Q: What does DFT (PBEsol) give for Nb4TaN5 (space group P-6m2) (-1% uniaxial strain along [0001])?
A: The avg. transverse strain ε_T is 0.184 %.

Task: estimate the r²SCAN+rVV10 result for WMoO6 (space group Pmn21) (+2% biaxial strain in the (010) plane, other dimensions held).
Answer: average nearest-neighbour interatomic distance 1.781 Å, minimum distance from O to its nearest neighbors 1.674 Å and maximum first-shell O–neighbour separation r_max 2.129 Å

Q: What does PBE+D3(BJ) give for Li₄AgCuAs₂ (space group R3m, No. 160)?
A: The calculated bandgap is 0.00 eV.

Q: What does MACE-MPA-0+D3(BJ) (machine-learned potential) give for 4H-SnSe₂ (space group P6₃mc, No. 186) (-1.5% biaxial strain in the (0001) plane)?
A: The strain energy E_s is 4.449 meV/atom and the mean in-plane normal stress in the tension-positive convention is -1.882 GPa.

Task: estimate the WC result for ScInAlN₃ (space group P3m1, No. 156).
Answer: calculated bandgap 1.65 eV

Q: What does DFT (PBE) give for AuCuFe₂As₂ (space group P4̄m2, No. 115)?
A: The cell volume per atom is 15.2 Å³/atom.

In experiments on unstrained Re (P63/mmc), the volume is 14.71 Å³/atom (diffraction).
Task: estimate the DFT (r2SCAN) result for hcp Re (+1.5% biaxial strain in the (0001) plane).
Answer: cell volume per atom 15.0 Å³/atom

Q: What does hybrid DFT (HSE06) give for a nanosheet of HfSnS₂Se₂ (-3% uniaxial strain in its plane, at right angles to a shortest lattice vector)?
A: The calculated bandgap is 0.32 eV.